Computed values

1. CoAgAl2 (space group P4/mmm): PBEsol average DOS within approximately ±0.2 eV of the Fermi level 0.346 states/eV per atom, average vF 6.424 10⁵ m/s, spin polarization near the Fermi level 6.04 %, GH 61.08 GPa, aggregate Young's modulus Y (VRH) 159.5 GPa, stiffness matrix element C11 237.2 GPa
2. B1 barium monosulfide, (110) facet, 15.7 Å film: PBEsol mean nearest-neighbor separation 3.085 Å, geometric slab thickness excluding atomic radii 13.20 Å, shortest nearest-neighbor distance 3.027 Å
3. Au2Ag (space group P-3m1), (0001) surface, 14.1 Å film: PBEsol+D3(BJ) workfunction 5.09 eV
4. tetragonal ordered CdS0.5Se0.5 (space group P4/mmm), (110) facet, 11.0 Å film: PBEsol average DOS within approximately ±0.2 eV of the Fermi level 0.084 states/eV per atom
5. PtIn2 (space group Fm-3m), (111) surface, 3.7 Å film: PBEsol workfunction 3.99 eV
6. orthorhombic ZrGeSi4O12 (space group C222): PBE (remark: doubtful: it includes the strain energy of another functional's geometry) heat of formation -2.55 eV per atom
7. GeSiC (space group P3m1), (11-20) surface, 4.9 Å film: PBEsol mean nearest-neighbor separation 1.962 Å, geometric slab thickness excluding atomic radii 4.693 Å, shortest nearest-neighbor distance 1.814 Å
8. elemental silicon, (111) facet, 9.4 Å film, hydrogen-capped: WC calculated direct band gap 1.698 eV; vs experimental value: bulk Si (diamond, Fd-3m): smallest direct gap = 3.4 eV (approximate)
9. rhombohedral Ga2GeTe (space group R3m), (11-20) facet, 8.3 Å film: r2SCAN+D3(BJ) electron affinity χ 4.08 eV
10. trigonal Zn5HgS5Te (space group P3m1): PBE lattice constant a 3.960 Å, lattice parameter c 19.93 Å
11. GaAlAs2 (space group P3m1), (11-20) surface, 16.0 Å film: r2SCAN electron affinity χ 3.89 eV
12. rhombohedral RuBiO3 (space group R3c), V_O× defect, 30-atom cell: PBEsol average DOS within approximately ±0.4 eV of the Fermi level 0.569 states/eV per atom
13. orthorhombic Ta2Ti2ZrN5 (space group Immm): PBE average DOS within approximately ±0.4 eV of the Fermi level 0.453 states/eV per atom
14. CaMg14Nb (space group P-6m2), neutral Mg vacancy (next to 2 Ca and 10 Mg), 48-atom cell: PBE average DOS within approximately ±0.4 eV of the Fermi level 0.523 states/eV per atom
15. β-brass (ZnCu) (space group Pm-3m), (110) facet, 6.2 Å film: PBEsol workfunction 4.74 eV
16. trigonal SnSi5 (space group P-3m1), V_Si× defect (site 1 of 5), 36-atom cell, Si-rich: PET-MAD-S 1.6 (machine-learned potential) formation energy 3.87 eV
17. monoclinic Zn6Sr3Sb2As4 (space group C2/m): PET-OMAD-S (machine-learned potential) bulk modulus K 54 GPa
18. cubic ordered Mg2Sn0.5Si0.5O4 (space group F-43m): AM05 calculated width of the largest electronic gap close to EF 3.191 eV, calculated occupied-unoccupied gap 3.191 eV
19. orthorhombic Al6TaTi (space group Cmmm): r2SCAN lattice constant a 5.409 Å, unit-cell edge length b 8.549 Å, lattice parameter c 5.408 Å
20. monoclinic Ga5N2PAs2 (space group Cm), Si_Ga defect (site 1 of 5), 20% Si: PBE calculated occupied-unoccupied gap 0.000 eV
21. orthorhombic NbZr2CN2 (space group Imm2), (010) facet, 6.8 Å film: r2SCAN mean nearest-neighbor separation 2.198 Å, geometric slab thickness excluding atomic radii 4.729 Å, shortest nearest-neighbor distance 2.055 Å
22. trigonal ZnCdMgO3 (space group P-3m1), Cd_Mg× defect, 48-atom cell: PBE average outward displacement of the defect's nearest neighbors 0.116 Å, maximum host-atom displacement 0.120 Å
23. rhombohedral In2CTe (space group R3m): PBE lattice constant a 4.013 Å, lattice parameter c 22.11 Å, density 5.967 g/cc, mean nearest-neighbor separation 2.395 Å, shortest nearest-neighbor distance 2.201 Å
24. hexagonal Pt3Pa (space group P63/mmc), (0001) facet, 7.5 Å film: r2SCAN+SOC average DOS within approximately ±0.2 eV of the Fermi level 0.924 states/eV per atom
25. hexagonal hafnium(III) nitride (space group P63mc), (11-20) facet, 5.2 Å film: PBEsol average DOS within approximately ±0.2 eV of the Fermi level 0.435 states/eV per atom
26. orthorhombic CuAuNa6O4 (space group Cmmm): PBE heat of formation -1.11 eV per atom
27. GaAlN2 (space group P3m1): HSE06@PBE calculated direct band gap 4.403 eV
28. rhombohedral TaBiBa2O6 (space group R-3), K_Ba defect, 1 in 6: RPBE calculated width of the largest electronic gap close to EF 2.682 eV, calculated occupied-unoccupied gap 0.000 eV; vs experimental value: TaBiBa2O6 (R-3): band gap = 3.2 eV (film, 40 nm, optical absorption)
29. monoclinic NbTi5 (space group Cm), (010) facet, 7.1 Å film: PBE E_surf 1.94 J/m^2
30. CuAu-ordered In0.5Ga0.5Sb, V_Ga× defect, 32-atom cell, from the pure elements: PBE formation energy 2.17 eV
31. WReSe4 (space group Cm), sheet, 1 layer: optB88-vdW workfunction 4.39 eV
32. monoclinic Sn3Ge3SeS2Te3 (space group Cm), (010) facet, 6.2 Å film: PBEsol ionization energy 4.53 eV